Calculated properties

wurtzite BeO, under uniaxial strain of -1.5% in the [0001] direction
functional: DFT (PBEsol)
V/N: 7 Å³ per atom
observed: unstrained BeO (P63mc): volume 6.90 Å³/atom (diffraction)

ZrHfSiO6 (P2)
functional: MACE-MPA-0 (machine-learned potential)
V/N: 21 Å³ per atom

ScGaO3 (R3c), +1% (0001) biaxial strain
functional: DFT (PBE)
V/N: 11 Å³ per atom

NbP (I41md)
functional: PET-OMat-S (machine-learned potential)
V/N: 16 Å³ per atom

Na3LiV2O7 (C2221)
functional: PBE+U
V/N: 14 Å³ per atom

Ti6GaBSb (P-6), under 8 GPa
functional: SevenNet-0 (machine-learned potential)
V/N: 15 Å³ per atom

alpha-SnS
functional: rev-vdW-DF2
V/N: 25 Å³ per atom
observed: volume 24.31 Å³/atom (diffraction)

TiCrP (P-62m)
functional: DFT (PBEsol)
V/N: 12 Å³ per atom
observed: volume 12.96 Å³/atom (diffraction)

Zr2GeSiO8 (Cmmm)
functional: SevenNet-l3i5 (machine-learned potential)
V/N: 11 Å³ per atom

ZrCoNiSi2 (I-4m2)
functional: PET-OMat-S (machine-learned potential)
V/N: 14 Å³ per atom

MnSn (P4/mmm)
functional: DFT (PBE)
V/N: 19 Å³ per atom

Mg2BiBr (R3m)
functional: PBE+D3(BJ)
V/N: 32 Å³ per atom

InGaSTe (Fmmm), under 1 GPa
functional: DFT-LDA
remark: doubtful: the k-mesh, or the interpolation on it, may be too coarse
V/N: 24 Å³ per atom

TaVCN (P3m1)
functional: DFT-LDA
V/N: 10 Å³ per atom

2H β-GaSe
functional: r2SCAN+D3(BJ)
V/N: 24 Å³ per atom
observed: volume 24.13 Å³/atom (diffraction)

VMo4 (Fmmm), -1.5% uniaxial strain along [100]
functional: PET-OMAD-S (machine-learned potential)
V/N: 15 Å³ per atom